Calculated properties

[PBEsol+DMFT] Y3Pd2Zn in P4/mmm: largest lasting moment of a d shell in the paramagnet = 0.000 μB, largest instantaneous moment of a d shell = 0.737 μB, mass enhancement of the quasiparticles = 1.005
[r2SCAN+D3(BJ)] ZrIrPtZn in I-4m2: volume = 15.7 Å³/atom
[HSE06] Sc2ZrAgCu2Al3 in Amm2: energy of formation = -0.41 eV/atom
[PBEsol] MoSi2-type Au2Al, (001) biaxial strain, ε = +1%: lowest optical phonon at the zone centre (negative if imaginary) = 93.18 cm⁻¹
[SevenNet-l3i5 (machine-learned potential)] SrHOBr in P6_3mc: elastic constant C44 = 10.71 GPa, Poisson's ratio (Hill average) = 0.307, longitudinal speed of sound in a polycrystal = 3.780 km/s, transverse speed of sound in a polycrystal = 1.993 km/s, elastic Debye temperature = 241.1 K
[MACE-MPA-0 (machine-learned potential)] Fe3MgSn2 in P6/mmm: elastic constant C44 = 48.14 GPa, Poisson's ratio (Hill average) = 0.295, longitudinal speed of sound in a polycrystal = 4.727 km/s, transverse speed of sound in a polycrystal = 2.548 km/s, elastic Debye temperature = 323.7 K
[r2SCAN] Cd3HgSb4As3P in R3m: energy of formation = 0.12 eV/atom
[M06-SX] LaY2Cu3O6 in C2/m (remark: doubtful: it includes the strain energy of another functional's geometry): energy of mixing from YCuO2 and LaCuO2 in the R-3m structure = 9.552 meV/atom
[r2SCAN] Sn7Ge4Si in P3m1, biaxially strained by +2.4% in the (0001) plane, cell otherwise fixed: calculated band gap = 0.00 eV
[r2SCAN+D4] Ga3AlPSb3 in Cm: mean electron mass = 0.19 m_e
[HSE06] MgRhSb in F-43m: lowest optical phonon at the zone centre (negative if imaginary) = 169.5 cm⁻¹
[BEEF-vdW] CdI2-type zirconium(IV) telluride, ε_[11-20] = +2%, uniaxial: volume = 32.5 Å³/atom
[rev-vdW-DF2] lonsdaleite (C) in P63/mmc, started as lonsdaleite: lowest optical phonon at the zone centre (negative if imaginary) = 523.4 cm⁻¹, mean lattice thermal conductivity at 300 K = 1691 W/(m K), lattice thermal conductivity across the c axis at 300 K = 1732 W/(m K), lattice thermal conductivity along the c axis at 300 K = 1609 W/(m K), mean lattice thermal conductivity at 300 K with a single isotope of each element = 2156 W/(m K); vs experiment: C (diamond, Fd-3m): thermal conductivity = 2000 W/(m K); C (graphite, P63/mmc): thermal conductivity = 2000 W/(m K) (in the basal plane, 300 K); C (pyrolytic graphite, P63/mmc): thermal conductivity = 5.7 W/(m K) (along c, 300 K)
[OFR2] NbPd2 in Immm: density of states within about 0.2 eV of the Fermi level = 0.609 states/eV per atom, mean Fermi velocity = 5.567 10⁵ m/s
[PBEsol] Sc4Cu4O4SSe3 in P4mm: energy of formation = -1.90 eV/atom
[PBEsol] RbKAuAs in Amm2: hole mass (harmonic mean over directions) = 1.356 m_e, shear modulus (Hill average) = 9.10 GPa, Young's modulus (Hill average) = 23.88 GPa, energy relative to the P21/m structure = 3.58 meV/atom, Poisson's ratio (Hill average) = 0.312
[PET-OMAD-S (machine-learned potential)] Y2Se3 (diyttrium triselenide) in P2_1/m: volume = 28.2 Å³/atom
[HSE06] Ba5Ta4O15 in P-3m1, ε_[1-100] = -0.8%, uniaxial: mean transverse strain = 0.223 %
[PBEsol] Mo2Co3Ag in P-6m2: lowest optical phonon at the zone centre (negative if imaginary) = 59.18 cm⁻¹
[WC] Ir3RhP4S4 in R3 (remark: doubtful: it includes the strain energy of another functional's geometry): energy of formation = -0.84 eV/atom
[r2SCAN] Ta9Sn2Pb in C2/m, -2.4% biaxial strain in the (100) plane (remark: without LO-TO splitting): top optical phonon = 216 cm-1
[r2SCAN+SOC] Hf4CN in I-4m2: volume = 16.0 Å³/atom
[OFR2] NiAl (nickel monoaluminide) in P2_13: volume = 11.9 Å³/atom; vs experiment: NiAl (Pm-3m): volume = 11.96 Å³/atom (diffraction)
[r2SCAN+SOC] W2N (ditungsten nitride) in P6_3/mmc, (10-10) biaxial strain, ε = +3%: volume = 12.5 Å³/atom